[DFT (PBEsol)] monoclinic SnIn3 in Cm: mean atomic volume = 28.8 A^3/atom
[LAK] zinc-blende SiGe in F-43m: mean atomic volume = 22.2 A^3/atom
[r2SCAN meta-GGA] wurtzite zinc sulfide, started as wurtzite: mean atomic volume = 19.6 A^3/atom [expt.: volume = 19.81 Å³/atom (diffraction)]
[GFN1-xTB (tight binding)] tetragonal BAl3As4 in P-4m2: mean atomic volume = 19.3 A^3/atom
[EAM (force field)] orthorhombic PtCo5Fe6 in Pmmm: mean atomic volume = 11.4 A^3/atom
[GFN1-xTB (tight binding)] rhombohedral Bi3InTe3 in R3m, +3% biaxial strain in the (0001) plane: mean atomic volume = 31.0 A^3/atom
[PET-OMat-S (machine-learned potential)] cubic Cd3Pd in Pm-3m: mean atomic volume = 19.3 A^3/atom
[MACE-MPA-0 (machine-learned potential)] rhombohedral Zr2Hf2C3N in R3m, +0.75% uniaxial strain along [0001]: mean atomic volume = 12.7 A^3/atom
[PET-OMat-S (machine-learned potential)] orthorhombic SiZrO4 in Cmmm, at 3 GPa: mean atomic volume = 10.4 A^3/atom [expt.: SiZrO4 (I41/amd) at ambient pressure: volume = 10.99 Å³/atom (diffraction)]
[DFT (PBE)] hexagonal SnTiRu in P63/mmc: mean atomic volume = 16.9 A^3/atom
[PET-OMat-S+D3(BJ) (machine-learned potential)] GeSSe in Pc: mean atomic volume = 24.6 A^3/atom
[SevenNet-l3i5 (machine-learned potential)] cubic TiO2 (titanium dioxide) in Fd-3m: mean atomic volume = 24.8 A^3/atom [expt.: TiO2 (P42/mnm): volume = 10.39 Å³/atom (diffraction)]
[DFT-LDA] monoclinic GeSi2N4 in P21/m: mean atomic volume = 11.0 A^3/atom
[PET-OMat-S (machine-learned potential)] orthorhombic Al2CuTi in Imm2: mean atomic volume = 15.1 A^3/atom
[PET-OMAD-S (machine-learned potential)] orthorhombic AlCuTa in Amm2, at 4 GPa: mean atomic volume = 13.9 A^3/atom
[BKS (force field)] high tridymite (silica): mean atomic volume = 16.9 A^3/atom [expt.: volume = 15.23 Å³/atom (diffraction)]